{"compound": "orthorhombic Ni3AgCu2Al2", "space_group": "Pmmm", "method": "DFT-HSE06", "Debye temperature derived from elastic moduli [K]": 423.0}
{"compound": "HfNi2Zn", "space_group": "P4/mmm", "method": "HSEsol", "Debye temperature derived from elastic moduli [K]": 319.9}
{"compound": "cubic UAs", "space_group": "Pm-3m", "method": "DFT-PBEsol", "Debye temperature derived from elastic moduli [K]": 195.5}
{"compound": "LuS2", "space_group": "C2/m", "method": "DFT-HSE06", "Debye temperature derived from elastic moduli [K]": 292.5}
{"compound": "tetragonal LiPtPd2", "space_group": "P4/mmm", "method": "DFT-PBEsol", "Debye temperature derived from elastic moduli [K]": 318.7}
{"compound": "orthorhombic Au2GaSn2", "space_group": "Cmc21", "method": "DFT-PBEsol", "Debye temperature derived from elastic moduli [K]": 163.0}
{"compound": "Lu5BiSe4", "space_group": "Immm", "method": "DFT-PBEsol", "Debye temperature derived from elastic moduli [K]": 209.3}
{"compound": "Mg2CoO3", "space_group": "Immm", "method": "rigid-ion Morse (force field)", "remark": "not the ground state", "Debye temperature derived from elastic moduli [K]": 729.0}
{"compound": "rutile SnO2", "method": "SevenNet-0 (machine-learned potential)", "Debye temperature derived from elastic moduli [K]": 488.5, "measured": "Debye temperature 554.8 K (rutile, 298 K, from elastic constants, Hill average of measured single-crystal constants)"}
{"compound": "rhombohedral BiGa2FeO6", "space_group": "R3", "method": "DFT-r2SCAN", "remark": "not the ground state", "Debye temperature derived from elastic moduli [K]": 458.4}
{"compound": "Mg5Ag6Al", "space_group": "Immm", "method": "DFT-r2SCAN", "Debye temperature derived from elastic moduli [K]": 299.5}
{"compound": "LiGeBiTe3", "space_group": "P3m1", "method": "DFT-PBEsol", "Debye temperature derived from elastic moduli [K]": 201.0}
{"compound": "wurtzite ZnTe", "space_group": "P63mc", "method": "DFT-PBEsol", "Debye temperature derived from elastic moduli [K]": 222.8, "measured": "ZnTe (F-43m): Debye temperature 225 K (from low-temperature elastic constants, on a single crystal)"}
{"compound": "tetragonal Hf2FeCu", "space_group": "P4/mmm", "method": "HISS", "Debye temperature derived from elastic moduli [K]": 363.5}
{"compound": "RbIBr6", "space_group": "R-3m", "method": "DFT-PBEsol", "Debye temperature derived from elastic moduli [K]": 116.9}
{"compound": "orthorhombic Ti3MoAl2", "space_group": "Cmmm", "method": "DFT-r2SCAN", "Debye temperature derived from elastic moduli [K]": 480.6}